Calculations on Bi2InTe2Se2Cl (Cm, monoclinic) with PET-MAD-S 1.6 (machine-learned potential) (remark: doubtful: this method may have relaxed the cell to another structure than the given one) yield a volume of 30.6 Å³ per atom.
Calculations on LaLuSbTe (R3m, rhombohedral) with r²SCAN+SOC yield a volume of 31.1 Å³ per atom.
With HSE06 hybrid DFT, we obtain for InGa3P3Sb (P3m1, trigonal) (external pressure of 3 GPa) a volume of 22.8 Å³ per atom.
Calculations on antiperovskite Mn3InN (Pm-3m) with PET-OMat-S (machine-learned potential) yield a volume of 12.4 Å³ per atom.
With LAK, we obtain for HfW (P21/m, monoclinic) a volume of 19.2 Å³ per atom.
With r2SCAN meta-GGA, we obtain for W2Mo (P4/mmm, tetragonal) a volume of 15.8 Å³ per atom.
Calculations on NaSe2F2 (C2/m, monoclinic) with DFT (PBEsol) yield a volume of 18.3 Å³ per atom.
Calculations on CsRbNaAlH6 (F-43m) (-0.5% biaxial strain in the (001) plane) with AM05 yield a volume of 14.9 Å³ per atom.
Calculations on SrAl2Si2O8 (P-3, trigonal) with DFT (PBEsol) yield a volume of 13.7 Å³ per atom.
With r2SCAN meta-GGA, we obtain for ErScO2 (R-3m, rhombohedral) a volume of 16.6 Å³ per atom.
With r2SCAN meta-GGA, we obtain for Mg8SeSTe6 (Pm, monoclinic) (+2% strain applied along the [010] axis) a volume of 31.4 Å³ per atom.
With r2SCAN meta-GGA, we obtain for MnBiSbO6 (P312, trigonal) a volume of 12.7 Å³ per atom.
Calculations on CaZnSn (P63mc, hexagonal) with DFT-LDA yield a volume of 21.9 Å³ per atom. Experiment gives CaZnSn (P63mc) a volume of 23.86 Å³/atom (diffraction).
With DFT (PBEsol), we obtain for NaTl3Br4 (Cmmm) (+2% uniaxial strain along [010]) a volume of 33.7 Å³ per atom.
With r2SCAN meta-GGA, we obtain for SrAg2Ga (R-3m, rhombohedral) a volume of 24.4 Å³ per atom.
With PET-MAD-S 1.6 (machine-learned potential), we obtain for Cd3S2Se (Imm2, orthorhombic) a volume of 26.5 Å³ per atom.
Calculations on AgInSn2 (P4/mmm) with r²SCAN+rVV10+SOC yield a volume of 23.8 Å³ per atom.
With r²SCAN+SOC, we obtain for Zr3HfZn4 (P4/mmm, tetragonal) a volume of 18.2 Å³ per atom.
With rVV10, we obtain for WReS3Se (P3m1, trigonal) a volume of 19.0 Å³ per atom.
With vdW-DF-cx, we obtain for Y2LaNi (P4mm, tetragonal) a volume of 25.9 Å³ per atom.
Calculations on Mg3ZnCd (Cm) with r2SCAN meta-GGA yield a volume of 20.8 Å³ per atom.
With DFT (PBEsol), we obtain for Al3N2Sb (P3m1, trigonal) a volume of 15.1 Å³ per atom.
With LAK, we obtain for SrMgLaIn (P4mm, tetragonal) a volume of 34.6 Å³ per atom.
Calculations on MgPd5 (Cmmm) (at 1.5 GPa) with PET-OMat-S (machine-learned potential) yield a volume of 15.3 Å³ per atom.
Calculations on Fe7Al2 (P-3m1, trigonal) with r²SCAN-L yield a volume of 11.8 Å³ per atom.
With optB88-vdW, we obtain for V2In (I4/mmm, tetragonal) a volume of 16.1 Å³ per atom.
Calculations on Nb4Ir4Ga2BiSb (I-4, tetragonal) with r²SCAN+rVV10 yield a volume of 19.1 Å³ per atom.
With DFT (PBEsol), we obtain for AgCd2GaS4 (I-42m, tetragonal) a volume of 22.8 Å³ per atom. Experimentally, AgCd2GaS4 (Pmn21) has a volume of 23.30 Å³/atom (293 K, diffraction).
With optPBE-vdW, we obtain for Ag4Sn2Se3STe2 (P1, triclinic) a volume of 30.3 Å³ per atom.
Calculations on Ag2CuAl3 (Cmmm, orthorhombic) with optB88-vdW yield a volume of 15.9 Å³ per atom.
Calculations on IrSn2 (Fm-3m, cubic) with PET-OMat-S (machine-learned potential) yield a volume of 22.2 Å³ per atom. Experiment gives IrSn2 (Fm-3m) a volume of 21.22 Å³/atom (diffraction).
Calculations on CN (Pnnm, orthorhombic) (-1.5% (010) biaxial strain) with HISS yield a volume of 5.8 Å³ per atom.